| compound | space group | system | method | volume [Å³ per atom] | lab value |
|---|---|---|---|---|---|
| InN | - | (0001) biaxial strain, ε = +2% | MACE-MPA-0 (machine-learned potential) | 16.6 | unstrained InN (P63mc): volume = 15.39 Å³/atom (diffraction) |
| Bi4PO4I | C2/m | -2% biaxial strain in the (010) plane | SevenNet-l3i5 (machine-learned potential) | 19.9 | - |
| W₂Ni | Fm3̄m, cubic | - | DFT-r2SCAN | 15.8 | - |
| B1 NaBr | - | - | DFT-PBE | 27.6 | volume = 26.64 Å³/atom (diffraction) |
| LiCaHSnO₄ | P2₁, monoclinic | - | MACE-MPA-0+D3(BJ) (machine-learned potential) | 12.6 | - |
| ordered Ta₀.₅Nb₀.₅C | P6̄, hexagonal | at p = 2.5 GPa | AM05 | 11.8 | - |
| CsPbCl₃ | I4/mcm, tetragonal | - | PBE+D3 | 36.8 | CsPbCl3 (Pm-3m): volume = 35.22 Å³/atom (diffraction) |
| monoclinic Li₂SO₄ | - | - | DFT-PBE | 12.1 | volume = 11.70 Å³/atom (diffraction) |
| α-FeF₃ | - | (0001) biaxial strain, ε = -1.5% | PET-OMat-S (machine-learned potential) | 13.4 | unstrained FeF3 (R-3c): volume = 12.98 Å³/atom (diffraction) |
| ZrTiN2I2 | Pmm2 | - | DFT (LDA) | 21.3 | - |
| SrTiO₃ | P4mm, tetragonal | at p = 3 GPa | MACE-MPA-0 (machine-learned potential) | 12.1 | SrTiO3 (Pm-3m) at ambient pressure: volume = 11.85 Å³/atom (diffraction) |
| baddeleyite-type HfO₂ | - | - | DFT-r2SCAN | 11.4 | volume = 11.53 Å³/atom (diffraction) |
| ordered Ga₀.₅Al₀.₅N | P3m1, trigonal | (101̄0) biaxial strain, ε = -0.8% | PET-MAD-S 1.6 (machine-learned potential) | 10.8 | - |
| Ti₇V | P6̄m2, hexagonal | (0001) biaxial strain, ε = +1% | DFT-PBEsol | 16.4 | - |
| BaSrHf2O6 | I-42m | +1% biaxial strain in the (110) plane | DFT-PBE | 14.7 | - |
| In₂Ga₃AlN₆ | P3m1, trigonal | (112̄0) biaxial strain, ε = -1.6% | PET-MAD-S 1.6 (machine-learned potential) | 12.3 | - |
| Sc₂Ge₂Te₅ | P3̄m1, trigonal | (101̄0) biaxial strain, ε = -0.8% | DFT (LDA) | 26.8 | - |
| Hf2TiSe4Te2 | P3m1 | - | r²SCAN+D3(BJ) | 25.9 | - |
| InPO₃ | R32, rhombohedral | - | DFT-PBE | 12.3 | - |
| zinc-blende GaAs | F-43m | - | rSCAN | 22.9 | volume = 22.59 Å³/atom (diffraction) |
| ordered Ga₀.₇₅Al₀.₂₅As₀.₅Sb₀.₅ | R3m, rhombohedral | - | DFT-PBE | 27.0 | - |
| LiMnO₂ | P1̄, triclinic | (001) biaxial strain, ε = -4.5% | DFT-PBE | 8.8 | unstrained LiMnO2 (Pmmn): volume = 9.24 Å³/atom (diffraction) |
| In₆PNAs₄ | Pmm2, orthorhombic | - | GFN1-xTB (tight binding) | 25.3 | - |
| Hf₃ReS₈ | Pmm2, orthorhombic | - | r²SCAN+D3(BJ) | 20.7 | - |
| ordered HgSe₀.₅Te₀.₅ | P3m1, trigonal | - | DFT-PBEsol | 31.8 | - |
| ordered ZnS₀.₅Se₀.₅ | P3m1, trigonal | (0001) biaxial strain, ε = -0.8% | Stillinger-Weber (force field) | 21.1 | - |
| Pb₃HfSn₂O₉ | P4/mmm, tetragonal | - | SevenNet-0 (machine-learned potential) | 14.1 | - |
| Cu₃Sn | Pmmn, orthorhombic | - | MACE-MPA-0 (machine-learned potential) | 14.4 | volume = 14.05 Å³/atom (diffraction) |
| Ru2Rh3CoAl6 | Pmmm | -3% uniaxial strain along [001] | MACE-MPA-0 (machine-learned potential) | 13.1 | - |
| Ti2Ag | I4/mmm | at 3 GPa | PET-OMat-S (machine-learned potential) | 16.9 | - |
| Hf₂Ti₂C₃N | R3m, rhombohedral | at p = 12 GPa | DFT-PBE | 10.8 | - |
| B8N7P | Fmm2 | - | GFN1-xTB (tight binding) | 9.8 | - |